PBE+D3(BJ) run on Sb4S3Se3 (space group P21/m), -1% equibiaxial strain in (001) finished: CBM effective mass = 0.38 m₀
r2SCAN meta-GGA run on Ta2SrBa3O9 (space group P63/mmc), -0.8% equibiaxial strain in (10-10) finished: computed Eg^dir = 4.401 eV
DFT (PBEsol) run on NbCrS4 (space group Cmmm), AFM, alternating (001) planes finished: computed bandgap = 0.0 eV
AM05 run on Pb2TiRuO6 (space group Pmm2), +1.6% biaxial strain in the (001) plane finished: magnetic moment per atom = 0.0 μB/atom
DFT (PBE) run on cubic barium zirconate, at 6 gigapascals finished: volume per atom = 15 Å3/atom; vs observed: BaZrO3 (Pm-3m) at ambient pressure: volume = 14.73 Å³/atom (diffraction)
DFT (PBE) run on NbZrSr2O6 (space group I4/m), -1.2% equibiaxial strain in (100) finished: volume per atom = 14 Å3/atom
DFT (PBE) run on tetraindium tritelluride (space group R-3m) finished: density of states within about 0.2 eV of the Fermi energy = 0.497 states/eV per atom
PET-OMAD-S (machine-learned potential) run on Sn7Ge (space group P-43m), +0.75% equibiaxial strain in (110) finished: volume per atom = 34 Å3/atom
DFT (PBE) run on VHfS4, two-dimensional crystal finished: magnetic moment per atom = 0.2 μB/atom
DFT-LDA run on Ba2ScTaO6 (space group P4/mmm) finished: cell parameter a = 4.063 Å, lattice constant c = 8.230 Å, ρ = 7.291 g cm⁻³, average nearest-neighbor distance = 2.153 Å
EAM (force field) run on Au (space group Fm-3m) finished: modulus of rigidity (Hill average) = 27.54 GPa, modulus of elasticity (Hill average) = 78.31 GPa, stiffness matrix element C11 = 186.5 GPa, stiffness matrix element C12 = 157.5 GPa, stiffness matrix element C44 = 42.21 GPa, Poisson's ratio (Voigt–Reuss–Hill average) = 0.422; vs observed: shear modulus = 27.8 GPa (298 K), Young's modulus = 80 GPa (fcc, 293 K), C11 = 186 GPa (fcc), C12 = 166 GPa (single crystal), C44 = 42.4 GPa (single crystal, 300 K), Poisson's ratio = 0.42 (fcc, as drawn)
MACE-MPA-0 (machine-learned potential) run on BiPbMnBa (space group Imm2) finished: E_form = -0.2 eV atom⁻¹